Computed values

[DFT-PBEsol] Cr2 Cu1 O3 in No. 12, cell parameters taken from CuNi2O3: mean distance to the nearest neighbour = 1.986 Å, mean distance from the Cr site to its 6 nearest neighbours = 2.035 Å
[AM05] ordered GaP0.2As0.8 in No. 119 (remark: doubtful: it includes the strain energy of another functional's geometry): formation energy = -0.3 eV per atom
[Tersoff (force field)] 3C-silicon carbide: volume = 10 Å³ per atom; vs experiment: volume 10.35 Å³/atom (diffraction)
[SevenNet-0 (machine-learned potential)] Br6 Mg2 Sn1, 2D sheet, in-plane strain: -3%, biaxial: energy relative to the unstrained cell = 8.955 meV/atom, mean in-plane stress, positive in tension = -1.056 N/m
[DFT (LDA)] Pb1 Si1 Sn2 in No. 11: volume = 30 Å³ per atom
[DFT-r2SCAN] Cd3 Ni3 Te4 in No. 6 (remark: doubtful: it includes the strain energy of another functional's geometry): formation energy = -0.1 eV per atom
[DFT-PBEsol] ordered Ge0.5Si2.5N4 in No. 82, ε_biax = +3% in the (100) plane: volume = 10 Å³ per atom
[GFN1-xTB (tight binding)] Mo2 Se8 Ta1 W1 in No. 8, under uniaxial strain of +2.25% in the [001] direction: density of states within about 0.4 eV of the Fermi level = 0.302 states/eV per atom, energy relative to the unstrained cell = 4.100 meV/atom, uniaxial stress, positive in tension = 3.036 GPa
[r2SCAN+D3(BJ)] Al2 Ge1 Te4 in No. 166: computed band gap = 0.0 eV
[PET-OMAD-S (machine-learned potential)] Cd1 Sr3 in No. 225: volume = 39 Å³ per atom
[SevenNet-l3i5 (machine-learned potential)] CaCu5-type LaCo5, ε_biax = -2% in the (0001) plane: energy relative to the unstrained cell = 6.031 meV/atom, mean in-plane stress, positive in tension = -3.417 GPa
[DFT-PBE] PbS2 in I4/mcm, -1% biaxial strain in the (100) plane: volume = 24 Å³ per atom